We ran r2SCAN on Ni9Sn [P-3m1] (remark: the magnetic order is undecided) and found that its largest atom-resolved magnetic moment is 0.85 μB, its magnetic polarization J is 0.00 T, its spin polarization ratio at the Fermi energy (absolute value) is 0.00 % and its E(lowest non-FM order) − E(FM) is -2 meV per magnetic atom. When trigonal Mn2MoO6 [P-31m] is calculated with r2SCAN+U, the crystal density is 5.39 g/cm^3 and the energy relative to competing phases is 77 meV atom⁻¹. When NiPd3O4 [P2/m] is calculated with r2SCAN+U+rVV10 (remark: the magnetic order is undecided), the magnetization M is 0.22 Bohr magnetons per atom. We ran r2SCAN on MnCo2Pt [Fm-3m] and found that its crystal density is 11.77 g/cm^3, its energy relative to competing phases is 222 meV atom⁻¹, its atomization energy per atom is 4.75 eV atom⁻¹ and its D(EF) is 0.62 per eV per atom. When monoclinic Cu3SnO4 [P2_1/c] is calculated with r2SCAN+rVV10, the crystal density is 6.71 g/cm^3, the energy relative to competing phases is 128 meV atom⁻¹, the atomization energy per atom is 4.41 eV atom⁻¹ and the D(EF) is 0.06 per eV per atom. When cubic gadolinium(III) nitride [Fm-3m] is calculated with r2SCAN, the atomic volume is 15.4 Å3/atom. In experiments on GdN (Fm-3m), the volume is 15.62 Å³/atom (diffraction). We ran r2SCAN+rVV10 on orthorhombic GeTeSe [Pbcn] and found that its E_f is -0.16 eV atom⁻¹. When the (1 1 0) surface plane of orthorhombic HgInBiTe [Cmmm] is calculated with r2SCAN+rVV10, the E_vac − EF is 4.68 eV. We ran r2SCAN on the (11-21) surface plane of hexagonal Zr3Re3Si2B [P-62m] and found that its surface energy σ is 2.58 J m-2. When LaCoNi4 [P6/mmm] (double counting: fixed, kelvin: 600) is calculated with PBEsol+DMFT at 600 K with a fixed double counting, paramagnetic, the PM-state E_gap (DMFT) is 0.0 eV, the DMFT mass enhancement 1/Z is 2.30, the DMFT Sommerfeld coefficient Cel/T per formula unit is 71.5 mJ/(mol K²), the largest long-lived local moment along one axis in paramagnetic DMFT is 1.00 μB and the largest DMFT instantaneous local moment m_inst along the spin quantisation axis is 1.63 μB. We ran r2SCAN on orthorhombic MgMn4Ge3 [Amm2] and found that its largest atom-resolved magnetic moment is 4.04 μB, its magnetic polarization J is 0.00 T, its spin polarization ratio at the Fermi energy (absolute value) is 0.00 % and its E(lowest non-FM order) − E(FM) is -97 meV per magnetic atom. When CrSn3P4 [P3] is calculated with r2SCAN+rVV10, the crystal density is 4.95 g/cm^3, the energy relative to competing phases is 186 meV atom⁻¹, the atomization energy per atom is 3.56 eV atom⁻¹ and the D(EF) is 0.11 per eV per atom.